{"formula": "ordered InAs0.6Sb0.4 (11-20)", "sg": "#160", "case": "4.4 Å film", "xc": "DFT-PBEsol", "calculated smallest direct gap [eV]": 1.525, "experiment": "InAs0.6Sb0.4 (random alloy without CuPt ordering, F-43m): band gap = 0.12 eV (film, 13 K, photoluminescence)"}
{"formula": "orthorhombic TiNiSi (001)", "sg": "#62", "case": "3.5 Å film", "xc": "PET-OMat-S (machine-learned potential)", "surface energy σ [J m⁻²]": 2.2}
{"formula": "ordered Sn0.5Si0.5O2 (100)", "sg": "#113", "case": "6.8 Å film", "xc": "DFT (LDA)", "CBM depth below vacuum [eV]": 6.1}
{"formula": "zinc blende GdO", "xc": "DFT-r2SCAN", "remark": "not the ground state", "magnetic moment [μB per atom]": 4.0}
{"formula": "PtSeTe", "case": "isolated sheet", "xc": "DFT-PBE", "remark": "doubtful", "valence band maximum below the vacuum level [eV]": 5.6}
{"formula": "alpha-cristobalite SiO2", "sg": "#92", "xc": "SevenNet-l3i5+D3(BJ) (machine-learned potential)", "formation energy [eV atom⁻¹]": -2.8, "experiment": "formation enthalpy = -909.5 kJ/mol (α-cristobalite, 298 K)"}
{"formula": "PbSnSTe", "sg": "#160", "case": "neutral Te antisite on the Sn site (TeSn), 28-atom cell, from the pure elements", "xc": "DFT-PBE", "energy of formation [eV]": 1.6}
{"formula": "InI", "sg": "#63", "xc": "SCAN", "calculated smallest direct gap [eV]": 1.692}